DFT results

According to GGA-PBE, MgCdSn2O4 (P4mm) has a CBM effective mass of 0.46 mₑ.
According to DFT-LDA, a sheet of NbSSe (+0.75% biaxial strain in its plane) (remark: doubtful) has a work function Φ of 5.9 eV.
At the PBE0@PBE level, Sn2Ge3SiN8 (No. 6) ((001) in-plane biaxial strain of +1%) shows a theoretical E_g^dir of 3.122 eV.
At the GGA-PBE level, ZnGePAs (No. 160) ((0001) in-plane biaxial strain of -1%) shows a cell volume per atom of 22 Å3/atom.
At the GLLB-SC level, Hf3Si3N8 (No. 5) (remark: doubtful) shows a reciprocal of the direction-averaged inverse hole effective mass of 2.469 mₑ.
At the GGA-PBEsol level, gamma-silicon nitride (at a pressure of 6 GPa) shows a CBM effective mass of 0.38 mₑ. In experiments on Si3N4 (amorphous), the electron mass is 0.5 m_e (film, approximate value).
At the MACE-MPA-0 (machine-learned potential) level, Pt2CdCoO4 (No. 10) shows an incompressibility of 129 GPa.
At the HSE level, alpha-sodium hydroxide (No. 63) shows a theoretical band-gap energy of 4.5 eV.
At the GGA-PBE level, scandium aluminate (ScAlO3) (No. 12) ((001) in-plane biaxial strain of -1.5%) shows a reciprocal of the direction-averaged inverse hole effective mass of 2.114 mₑ, a strain energy of 5.021 meV/atom and an average in-plane stress (tensile positive) of -5.048 GPa.
According to EAM (force field), Pt2AuAg (P2/m) (-1.5% biaxial strain in the (001) plane) has a strain energy of 6.186 meV/atom and an average in-plane stress (tensile positive) of -4.345 GPa.
According to DFT-LDA, Al3PAs2 (No. 44) has a cell volume per atom of 22 Å3/atom.
According to GGA-PBE, IrAuGe2 (Pmn21) has a cell volume per atom of 17 Å3/atom.
At the PBE+D3(BJ) level, CsRbPb2Cl6 (No. 123) shows a reciprocal of the direction-averaged inverse hole effective mass of 0.185 mₑ.
According to PET-MAD-S 1.6 (machine-learned potential), NbW3Ge2Si6 (Cm) has a formation enthalpy of -0.2 eV per atom.
At the MACE-MPA-0 (machine-learned potential) level, MgZnO2 (No. 156) shows a total energy with respect to the P-3m1-ordered phase of -0.394 meV/atom.
According to GGA-PBE, PtCoB2 (I-4m2) has a cell volume per atom of 9 Å3/atom.
According to PBE0@PBE, MgCdSTe (R3m) (+1% biaxial strain in the (11-20) plane, other dimensions held) has a theoretical E_g^dir of 2.050 eV.
According to DFT-LDA, Mo2Se3Te (No. 156) (-0.5% axial strain in the [11-20] direction) has a theoretical E_g^dir of 1.194 eV. Experimentally, Mo2Se3Te (alloy, P63/mmc) has an optical gap of 1.42 eV (1 layer, photoluminescence peak).
At the r²SCAN+rVV10 level, PtCrO2 (R-3m) (on the lattice of PtCoO2) shows a magnetic moment of 0.7 μ_B/atom.
At the GGA-PBE level, CrNiAl (Amm2) shows a magnetic moment of 0.0 μ_B/atom.
According to DFT-LDA, Li2NbBiO6 (No. 146) (remark: doubtful) has a reciprocal of the direction-averaged inverse hole effective mass of 2.130 mₑ.
According to GGA-PBE, cubic Laves phase ZrFe2 has a density of states within about 0.2 eV of the Fermi energy of 0.840 states/eV per atom, a spin polarisation in the vicinity of the Fermi level of -15.63 % and a maximum atom-resolved spin moment of 1.762 Bohr magnetons. In experiments on it, the ordered moment is 1.56 μB (MgCu2 type, for Fe).
At the GGA-PBE level, Sc4Rh3Pd6Ni3 (No. 187) shows a lattice parameter a of 5.581 angstrom and a lattice constant c of 8.997 angstrom.
According to PET-OMat-S (machine-learned potential), Mg2SnSiN4 (No. 82) ((100) in-plane biaxial strain of +1.5%) has a strain energy of 3.538 meV/atom and an average in-plane stress (tensile positive) of 3.003 GPa.